Calculated properties

Ba2NbO4 (I4/mmm, #139)
functional: HSE06
average DOS within approximately ±0.2 eV of the Fermi level: 0.270 states/eV per atom
polycrystalline shear modulus in the Voigt-Reuss-Hill approximation: 50.72 GPa
Hill Young's modulus E_H: 132.0 GPa
elastic stiffness constant C11: 204.8 GPa
elastic stiffness constant C12: 44.01 GPa
elastic stiffness constant C13: 77.31 GPa

GaBr2I (C2/m, #12)
functional: rev-vdW-DF2
remark: without LO-TO splitting
highest phonon wavenumber at q = 0 (without LO–TO splitting): 162 1/cm

ordered Hg0.2Zn0.8Se0.2Te0.8 (R3m, #160)
functional: PBEsol
polycrystalline shear modulus in the Voigt-Reuss-Hill approximation: 21.14 GPa
Hill Young's modulus E_H: 55.54 GPa
elastic stiffness constant C11: 80.46 GPa
elastic stiffness constant C12: 34.35 GPa
elastic stiffness constant C13: 31.30 GPa
elastic stiffness constant C33: 92.76 GPa

Zn4OTe3 (P-43m, #215), +3% biaxial strain in the (001) plane
functional: AM05
ΔE vs. the undeformed cell: 7.767 meV atom⁻¹
mean in-plane stress (negative in compression): 1.842 GPa

W3Rh (Fm-3m, #225)
functional: HSE06
average DOS within approximately ±0.2 eV of the Fermi level: 1.117 states/eV per atom
⟨v_F⟩: 3.279 10⁵ m/s

TiTaWAl (F-43m, #216)
functional: AM05
remark: doubtful: the average over energy may be far from the value at the Fermi level itself, and can even change the other way
average DOS within approximately ±0.2 eV of the Fermi level: 0.358 states/eV per atom

Fe6ZnGe (P4/mmm, #123), -1.6% biaxial strain in the (001) plane
functional: PBEsol
calculated E_g: 0.00 eV

Pt3Se4Te2 (P3m1)
functional: rVV10
minimum optical phonon frequency ω_min at the Γ point (imaginary modes negative): 28.93 1/cm

ordered BaMg1.5Zn0.5 (R-3m, #166)
functional: PBEsol
formation energy per atom: -0.08 eV per atom

NaAgBr6 (R-3, #148)
functional: r2SCAN
formation energy per atom: -0.46 eV per atom

AgSc3As2Se2 (P-4m2, #115), on the lattice of AgAl3As2Se2
functional: HSE06
calculated E_g: 1.42 eV

C4Nb7Mo (P3m1, #156)
functional: PBEsol
v_L (polycrystal): 6.845 km s⁻¹
polycrystalline transverse sound velocity: 3.603 km s⁻¹
θ_D from elastic constants: 502.4 K

CsAgC2 (P4/mmm, #123)
functional: rev-vdW-DF2
remark: without LO-TO splitting
highest phonon wavenumber at q = 0 (without LO–TO splitting): 1962 1/cm
experiment: CsAgC2 (P42/mmc): highest zone-centre phonon = 1965 cm⁻¹ (powder, Raman)

Hf3TaC4 (I4/mmm)
functional: r²SCAN+SOC
formation energy per atom: -1.07 eV per atom

ordered HgS0.375Se0.125Te0.5 (P3m1, #156), on the lattice of Cd8S3SeTe4
functional: r2SCAN
calculated E_g: 0.00 eV

NaGeSb (P6_3mc, #186), +1% biaxial strain in the (0001) plane
functional: vdW-DF-cx
ΔE vs. the undeformed cell: 1.184 meV atom⁻¹
mean in-plane stress (negative in compression): 0.476 GPa